Calculated properties

KH (space group Fm-3m) was studied in PBE, where its Poisson's ratio (Hill average) equals 0.199, its longitudinal speed of sound in a polycrystal equals 4.450 km/s, its transverse speed of sound in a polycrystal equals 2.729 km/s and its elastic Debye temperature equals 316.6 K.
Within PBEsol, AuCu3-type YIn3 (space group Pm-3m) (-4.5% biaxial strain in the (001) plane, other dimensions held) (remark: doubtful) is found to have a mean Fermi velocity of 6.671 10⁵ m/s.
Within PBEsol, Zr3TiN4 (space group Cmmm) is found to have a volume of 11.2 Å³ per atom.
α-lithia was studied in HSE06@PBE, where its theoretical band gap equals 6.66 eV. As measured, it has a band gap of 8.0 eV (single crystal).
Within r2SCAN, alpha-Ti (space group P63/mmc) is found to have a volume of 17.3 Å³ per atom. Experiment gives it a volume of 17.66 Å³/atom (diffraction).
Within PBEsol, AuAg (space group P4/mmm) is found to have a density of states within about 0.2 eV of the Fermi level of 0.231 states/eV per atom, a mean Fermi velocity of 12.00 10⁵ m/s, a shear modulus (Hill average) of 35.43 GPa, a Young's modulus (Hill average) of 98.45 GPa, a Poisson's ratio (Hill average) of 0.389 and a longitudinal speed of sound in a polycrystal of 3.598 km/s.
Within EAM (force field), ZrAl (space group P4/mmm) is found to have a volume of 20.9 Å³ per atom.
CsCl-type cobalt aluminide (-0.5% (001) biaxial strain) was studied in PBEsol, where its resistivity times mean free path, ρλ (in the basal plane) equals 17.74 10⁻¹⁶ Ω m², its resistivity times mean free path, ρλ (along c) equals 15.78 10⁻¹⁶ Ω m², its energy relative to the unstrained cell equals 0.615 meV/atom and its mean in-plane stress, positive in tension equals -1.717 GPa.